rutile GeO2 (P42/mnm, no. 136), +6.75% [100]/[001] shear strain | GGA-PBE (remark: without LO-TO splitting) | highest zone-center phonon frequency: 791 cm-1; vs experiment: unstrained GeO2 (rutile, P42/mnm): highest zone-centre phonon = 870 cm⁻¹ (single crystal, B2g, Raman)
diamond cubic Si (Fd-3m) | WC (remark: without LO-TO splitting) | highest zone-center phonon frequency: 509 cm-1; vs experiment: highest zone-centre phonon = 520 cm⁻¹ (diamond cubic, single crystal, micro-Raman)
YRu2Si2 (I4/mmm) | PET-OMat-S (machine-learned potential) (remark: without LO-TO splitting) | highest zone-center phonon frequency: 391 cm-1
ordered Sn0.5Si0.5O2 (I41md, no. 109) | GGA-PBEsol (remark: without LO-TO splitting) | highest zone-center phonon frequency: 854 cm-1
InBN2 (P-6m2) | GGA-PBE (remark: without LO-TO splitting) | highest zone-center phonon frequency: 792 cm-1
hcp Cu | GFN1-xTB (tight binding) (remark: without LO-TO splitting) | highest zone-center phonon frequency: 145 cm-1
ZrTaNb4N6 (P3m1, no. 156) | MACE-MPA-0 (machine-learned potential) (remark: without LO-TO splitting) | highest zone-center phonon frequency: 552 cm-1
NbWTe4 (P-6m2, no. 187) | vdW-DF (remark: without LO-TO splitting) | highest zone-center phonon frequency: 233 cm-1
HfSiCSn (R3m, no. 160) | rVV10 (remark: without LO-TO splitting) | highest zone-center phonon frequency: 700 cm-1
L10 TaIr | r²SCAN (remark: without LO-TO splitting) | highest zone-center phonon frequency: 177 cm-1
LuOI (P4/nmm) | PBE+D3(BJ) (remark: without LO-TO splitting) | highest zone-center phonon frequency: 543 cm-1
rock-salt InTe | GGA-PBE (remark: without LO-TO splitting) | highest zone-center phonon frequency: 78 cm-1
NbFeSb (F-43m) | GGA-PBEsol (remark: without LO-TO splitting) | highest zone-center phonon frequency: 274 cm-1
HfAlTaN3 (P3m1) | PET-OMat-S (machine-learned potential) (remark: without LO-TO splitting) | highest zone-center phonon frequency: 642 cm-1
zinc-blende InSb (F-43m, no. 216), +3% (001) biaxial strain | PET-OMat-S (machine-learned potential) (remark: without LO-TO splitting) | highest zone-center phonon frequency: 157 cm-1; vs experiment: unstrained InSb (zincblende, F-43m): highest zone-centre phonon = 179.6 cm⁻¹ (300 K, polarized micro-Raman)
CaSrTi2O6 (Fm-3m) | MACE-MPA-0 (machine-learned potential) (remark: without LO-TO splitting) | highest zone-center phonon frequency: 840 cm-1
MgRuAs2 (R3m) | PET-OMAD-S (machine-learned potential) (remark: without LO-TO splitting) | highest zone-center phonon frequency: 310 cm-1
NbAl2 (I4/mmm, no. 139), under an applied pressure of 6 GPa | GGA-PBE (remark: without LO-TO splitting) | highest zone-center phonon frequency: 347 cm-1
antiperovskite Ti3InN, +2.25% uniaxial strain parallel to [110] | GGA-PBEsol (remark: without LO-TO splitting) | highest zone-center phonon frequency: 622 cm-1
Co3PdMn2 (P3m1, no. 156) | MACE-MPA-0 (machine-learned potential) (remark: without LO-TO splitting) | highest zone-center phonon frequency: 224 cm-1
AlB2N3 (Imm2, no. 44), +0.75% [010]/[001] shear strain | GGA-PBE (remark: without LO-TO splitting) | highest zone-center phonon frequency: 931 cm-1
antifluorite Li2Te (Fm-3m, no. 225), -3% uniaxial strain parallel to [001] | GGA-PBEsol (remark: without LO-TO splitting) | highest zone-center phonon frequency: 328 cm-1
ordered Sn0.5Ge0.5Se0.5Te0.5 (R3m, no. 160), +2% uniaxial strain parallel to [0001] | LDA (remark: without LO-TO splitting) | highest zone-center phonon frequency: 177 cm-1
ordered InAs0.5P0.5 (P-4m2, no. 115), +2.4% (001) biaxial strain | GFN1-xTB (tight binding) (remark: without LO-TO splitting) | highest zone-center phonon frequency: 319 cm-1
L10 NiCu | PET-OMat-S (machine-learned potential) (remark: without LO-TO splitting) | highest zone-center phonon frequency: 281 cm-1
Heusler Rh2CuSn (Fm-3m), +2.4% biaxial strain in the (001) plane | r²SCAN (remark: without LO-TO splitting) | highest zone-center phonon frequency: 203 cm-1
ordered In0.5Ga0.5P0.5As0.5 (R3m, no. 160) | GGA-PBEsol (remark: without LO-TO splitting) | highest zone-center phonon frequency: 315 cm-1
α-Bi2Se3, +0.8% (0001) biaxial strain | GFN1-xTB (tight binding) (remark: without LO-TO splitting) | highest zone-center phonon frequency: 206 cm-1; vs experiment: unstrained Bi2Se3 (R-3m): highest zone-centre phonon = 174.5 cm⁻¹ (single crystal, Raman scattering)
CuAlO2 (P4/mmm) | PBE+D3(BJ) (remark: without LO-TO splitting) | highest zone-center phonon frequency: 828 cm-1; vs experiment: CuAlO2 (rhombohedral delafossite, R-3m): highest zone-centre phonon = 767.2 cm⁻¹ (Raman spectroscopy)
MgGeN2 (R3m), +2% biaxial strain in the (0001) plane, other dimensions held | PET-OMAD-S (machine-learned potential) (remark: without LO-TO splitting) | highest zone-center phonon frequency: 789 cm-1
Ni3Sb (P63/mmc, no. 194), +1.5% (0001) biaxial strain | r²SCAN (remark: without LO-TO splitting) | highest zone-center phonon frequency: 265 cm-1
ScTaGa2As2 (F222) | SevenNet-l3i5 (machine-learned potential) (remark: without LO-TO splitting) | highest zone-center phonon frequency: 259 cm-1